Relaxed structures from a DFT study of interstitial Mo in PbS (Fm-3m)

They can include metastable forms and reference structures, such as a clean host or a free molecule. Learned potentials proposed many of the starting structures, and made any amorphous part.

A periodic cell (MoPb27S27), relaxed in DD-RSH-CAM with forces of up to 0.10 eV/Å left:
55
Lattice="8.9129 0 -8.9129 0 8.9129 -8.9129 8.9129 8.9129 0" pbc="T T T"
S 15.052 14.504 -14.974
S 8.723 8.947 -14.918
Pb 11.858 8.926 -14.886
S 11.997 11.994 -14.834
Pb 14.162 17.114 -14.27
S 14.902 11.979 -11.964
S 8.922 5.975 -11.892
Pb 11.863 5.983 -11.927
Pb 8.886 8.938 -11.865
S 11.901 8.889 -11.852
Pb 14.82 8.914 -11.915
S 8.962 11.938 -11.906
Pb 11.852 11.888 -11.912
Pb 14.792 14.834 -11.889
S 11.874 14.795 -11.823
S 6.028 9.06 -11.624
Pb 14.87 11.997 -9.075
S 8.994 3.015 -8.956
Pb 8.933 5.98 -9.008
S 9.02 8.913 -9.019
S 5.996 11.911 -8.973
Pb 8.929 11.911 -9
S 6.004 5.957 -8.94
S 11.936 5.957 -8.86
Pb 5.907 8.923 -8.88
Pb 11.849 8.934 -8.916
S 14.9 8.868 -8.858
S 3.052 8.954 -8.939
S 11.943 11.924 -8.909
Pb 5.941 14.781 -8.932
S 8.964 14.842 -8.938
Pb 11.838 14.85 -8.947
Mo 6.754 0.846 -6.859
S 6.078 2.895 -6.013
Pb 9.008 3.101 -6.037
Pb 11.784 5.937 -5.96
Pb 5.863 5.978 -5.952
S 8.949 6.016 -5.95
Pb 8.802 8.948 -5.962
S 11.524 9.107 -5.987
Pb 5.942 11.808 -6.014
Pb 11.847 11.898 -5.993
S 9.011 11.966 -5.957
Pb 8.891 14.809 -6.019
S 3.007 6.012 -5.92
S 5.737 8.765 -5.815
S 8.956 8.973 -3.063
S 3.013 2.934 -2.964
Pb 5.925 2.958 -3.006
S 5.973 5.989 -2.971
Pb 8.868 5.952 -2.995
Pb 11.797 8.905 -2.95
Pb 8.925 11.942 -3.047
Pb 0.032 0.071 -0.088
Pb 2.982 3.016 -0.082

A periodic cell (MoPb27S27, net moment 2 μB), relaxed in DD-RSH-CAM:
55
Lattice="8.9129 0 -8.9129 0 8.9129 -8.9129 8.9129 8.9129 0" pbc="T T T"
S 15.029 14.556 -15
S 8.66 9.127 -14.867
S 11.968 11.995 -14.827
Pb 14.177 17.133 -14.301
S 8.936 5.98 -11.873
Pb 11.866 5.976 -11.933
S 11.968 8.9 -11.895
Pb 8.899 8.965 -11.879
Pb 11.846 11.891 -11.925
S 14.915 11.992 -11.871
Pb 14.813 14.83 -11.884
S 8.975 11.926 -11.848
S 11.888 14.814 -11.811
S 6.1 9.087 -11.704
Pb 14.778 12.045 -9.121
S 5.988 5.881 -8.97
Pb 8.934 5.947 -8.999
S 14.796 8.669 -8.992
Pb 0.148 8.904 -9.022
S 3.024 8.932 -8.974
Pb 5.919 14.723 -8.951
Pb 11.833 14.848 -8.967
S 8.993 3 -8.907
S 11.915 5.955 -8.859
Pb 5.963 8.911 -8.902
S 8.939 8.923 -8.928
Pb 11.845 8.939 -8.928
S 6.02 11.779 -8.858
Pb 8.912 11.892 -8.947
S 11.953 11.92 -8.904
S 8.951 14.87 -8.925
Mo 6.703 0.923 -7.128
Pb 8.98 3.094 -5.953
Pb 5.885 5.938 -5.961
Pb 11.771 5.912 -5.988
Pb 2.949 8.904 -5.956
Pb 8.827 8.952 -5.989
S 11.577 9.144 -6.02
Pb 5.923 11.8 -6
Pb 11.84 11.93 -5.995
Pb 8.886 14.866 -6.014
S 3.015 6.041 -5.895
S 8.952 6.081 -5.934
S 5.751 8.774 -5.907
S 8.997 12.03 -5.921
S 6.056 2.845 -5.847
Pb 0.023 3.031 -3.02
S 3.016 2.953 -2.953
Pb 5.938 2.951 -2.987
S 5.985 6.029 -3.025
Pb 8.886 5.96 -2.999
Pb 5.93 8.893 -3.022
Pb 11.821 8.912 -2.953
S 9 8.95 -2.973
Pb 2.934 2.996 -0.079

A periodic cell (MoPb27S27, charge +1, net moment 3 μB), relaxed in DD-RSH-CAM with forces of up to 0.12 eV/Å left:
55
Lattice="8.9129 0 -8.9129 0 8.9129 -8.9129 8.9129 8.9129 0" pbc="T T T"
Pb 8.879 11.815 -14.884
S 12.003 11.959 -14.926
S 8.932 8.89 -14.833
Pb 14.819 17.748 -14.849
S 14.68 14.65 -14.694
Mo 13.081 13.456 -13.222
S 14.87 12.016 -11.987
S 9.042 5.917 -11.868
Pb 8.878 8.869 -11.892
S 5.975 9.016 -11.878
S 11.895 9.008 -11.854
Pb 17.791 11.87 -11.876
Pb 8.895 14.844 -11.86
S 11.944 15.082 -11.859
S 8.924 11.833 -11.834
Pb 6.182 6.114 -11.607
Pb 11.605 11.643 -11.61
S 11.952 5.909 -9.048
S 5.924 11.829 -8.989
S 8.896 2.954 -8.885
Pb 8.893 5.916 -8.891
S 2.98 8.889 -8.895
Pb 5.918 8.877 -8.886
S 8.917 8.905 -8.88
Pb 11.87 8.864 -8.904
S 14.868 8.896 -8.904
S 11.856 11.825 -8.94
Pb 14.884 11.823 -8.907
Pb 2.963 11.863 -8.919
Pb 8.868 11.855 -8.878
Pb 5.938 14.826 -8.91
S 8.942 14.836 -8.892
Pb 11.858 14.847 -8.9
Pb 8.896 17.771 -8.917
S 5.96 5.9 -8.771
Pb 11.534 6.12 -6.23
Pb 6.106 11.715 -6.09
S 6.004 2.798 -5.993
S 2.848 5.985 -5.989
Pb 2.936 8.887 -5.981
Pb 2.972 2.977 -5.917
Pb 5.876 5.873 -5.889
S 8.734 5.892 -5.881
S 5.961 8.78 -5.936
Pb 8.856 8.868 -5.942
S 11.909 8.984 -5.94
S 9.013 11.826 -5.915
Pb 8.902 14.82 -5.942
Pb 2.966 0.047 -3
Pb 5.917 2.989 -2.982
S 3.022 3.081 -3.032
Pb 2.999 5.927 -3.011
Pb 5.958 8.91 -2.954
S 6.018 6.018 -2.852
S 8.936 8.894 -2.949

A periodic cell (MoPb27S27, charge +3, net moment 3 μB), relaxed in HSE06:
55
Lattice="8.9129 0 -8.9129 0 8.9129 -8.9129 8.9129 8.9129 0" pbc="T T T"
S 11.75 12.201 -14.988
S 8.891 8.914 -14.849
S 14.627 14.715 -14.664
Mo 13.361 13.045 -13.375
S 12.098 14.72 -12.091
S 9.03 5.946 -11.889
Pb 8.898 8.874 -11.91
S 11.864 8.871 -11.865
S 5.935 9.126 -11.878
S 9.001 11.863 -11.87
S 14.973 12.18 -11.769
Pb 6.132 6.198 -11.689
Pb 11.626 11.581 -11.655
S 11.884 5.931 -9.051
Pb 11.846 2.98 -8.954
S 11.861 11.857 -9.022
Pb 5.946 2.98 -8.897
S 8.905 2.996 -8.916
Pb 8.905 5.932 -8.938
Pb 14.87 5.975 -8.924
S 2.967 8.917 -8.935
Pb 5.92 8.879 -8.922
S 8.909 8.925 -8.909
Pb 11.866 8.871 -8.947
S 14.842 8.925 -8.89
Pb 8.896 11.872 -8.925
S 8.901 14.868 -8.907
Pb 11.846 14.886 -8.934
S 5.92 5.938 -8.793
S 5.944 11.869 -8.821
Pb 11.663 6.188 -6.171
Pb 6.174 11.581 -6.197
S 2.845 6.105 -6.056
Pb 8.868 2.981 -5.976
Pb 2.879 8.909 -6.037
Pb 8.886 8.872 -5.971
S 8.796 11.857 -5.956
Pb 8.89 14.884 -5.993
S 5.843 2.946 -5.87
Pb 2.984 2.995 -5.925
Pb 5.916 5.94 -5.938
S 8.772 5.938 -5.926
S 5.96 8.873 -5.949
Pb 14.801 8.937 -5.938
S 11.877 9.128 -5.95
S 3.045 2.948 -3.059
Pb 0.012 2.979 -2.972
Pb 5.893 2.999 -3.015
Pb 2.963 5.941 -3.005
Pb 8.906 5.971 -2.965
S 8.924 8.926 -2.972
Pb 11.893 8.935 -3.026
S 6.05 6.099 -2.869
Pb 5.993 8.905 -2.923
Pb 8.894 8.906 -0.026

A periodic cell (MoPb27S27, charge +3, net moment 3 μB), relaxed in DD-RSH-CAM:
55
Lattice="8.9129 0 -8.9129 0 8.9129 -8.9129 8.9129 8.9129 0" pbc="T T T"
S 11.752 12.208 -14.984
S 8.891 8.913 -14.851
Pb 17.79 14.886 -14.897
S 14.634 14.718 -14.665
Mo 13.361 13.059 -13.377
S 12.092 14.719 -12.087
S 9.034 5.939 -11.891
Pb 8.891 8.876 -11.91
S 11.867 8.876 -11.871
S 5.941 9.129 -11.873
S 8.999 11.866 -11.867
Pb 14.897 8.916 -11.841
S 14.965 12.195 -11.771
Pb 6.14 6.196 -11.689
Pb 11.631 11.579 -11.655
S 11.885 5.929 -9.05
S 11.853 11.858 -9.021
Pb 5.941 2.982 -8.897
S 8.904 2.995 -8.916
Pb 8.901 5.935 -8.93
Pb 14.859 5.972 -8.914
S 2.972 8.912 -8.936
Pb 5.918 8.877 -8.925
S 8.908 8.921 -8.913
Pb 11.864 8.87 -8.943
S 14.844 8.918 -8.888
Pb 8.895 11.866 -8.925
S 8.905 14.858 -8.912
Pb 11.853 14.886 -8.941
S 5.921 5.935 -8.794
S 5.954 11.864 -8.825
Pb 11.657 6.19 -6.17
Pb 6.17 11.579 -6.194
S 2.842 6.108 -6.063
Pb 8.867 2.981 -5.972
Pb 2.888 8.915 -6.029
S 5.953 8.874 -5.952
Pb 8.888 8.871 -5.966
S 11.874 9.127 -5.954
S 8.803 11.858 -5.967
S 5.847 2.947 -5.868
Pb 2.983 2.993 -5.93
Pb 5.902 5.946 -5.936
S 8.769 5.93 -5.926
Pb 14.801 8.927 -5.931
S 3.042 2.949 -3.064
Pb 0.011 2.974 -2.973
Pb 5.896 2.997 -3.008
Pb 2.977 5.944 -3.009
Pb 8.916 5.976 -2.969
S 8.929 8.918 -2.972
Pb 11.891 8.929 -3.026
S 6.054 6.106 -2.865
Pb 2.941 2.98 -0.046
Pb 8.894 8.907 -0.024

A periodic cell (MoPb27S27, charge +3, atomic moments summing to 2.4 μB), relaxed in r2SCAN+rVV10:
55
Lattice="8.9129 0 -8.9129 0 8.9129 -8.9129 8.9129 8.9129 0" pbc="T T T"
Pb 14.884 14.887 -17.784
Pb 8.905 5.968 -14.858
Pb 11.84 8.919 -14.898
S 11.79 12.156 -14.943
Pb 5.925 8.922 -14.812
S 8.89 8.91 -14.841
S 14.679 14.739 -14.655
Mo 13.382 13.098 -13.359
S 12.084 14.734 -12.059
S 9.06 5.941 -11.88
Pb 3.018 8.919 -11.892
Pb 8.931 8.876 -11.871
S 11.89 8.873 -11.877
S 5.967 9.127 -11.861
S 9.008 11.871 -11.857
Pb 8.946 14.884 -11.861
Pb 14.928 8.927 -11.812
S 14.966 12.189 -11.765
Pb 6.184 6.206 -11.645
Pb 11.654 11.582 -11.638
S 11.9 5.933 -9.023
S 11.873 11.86 -8.981
Pb 5.97 2.978 -8.867
S 8.915 2.985 -8.905
Pb 8.928 5.933 -8.901
Pb 2.968 5.965 -8.928
Pb 0.016 8.906 -8.897
S 2.976 8.908 -8.931
Pb 5.955 8.88 -8.898
S 8.918 8.916 -8.904
Pb 11.903 8.876 -8.896
S 14.855 8.92 -8.871
Pb 8.926 11.874 -8.895
S 8.92 14.854 -8.902
S 5.938 5.938 -8.772
S 5.964 11.871 -8.819
Pb 11.675 6.199 -6.162
Pb 6.185 11.587 -6.161
S 2.868 6.083 -6.039
S 8.842 11.864 -5.951
Pb 2.999 3.002 -5.906
S 5.877 2.952 -5.856
Pb 8.893 2.973 -5.945
Pb 5.916 5.94 -5.889
S 8.795 5.93 -5.918
S 5.947 8.872 -5.933
Pb 8.923 8.875 -5.926
S 11.871 9.107 -5.946
S 3.057 2.948 -3.031
Pb 5.939 3.007 -2.979
Pb 3.018 5.94 -2.996
S 8.955 8.921 -2.972
Pb 0.045 2.977 -2.942
S 6.065 6.11 -2.849
Pb 2.962 2.969 -0.012
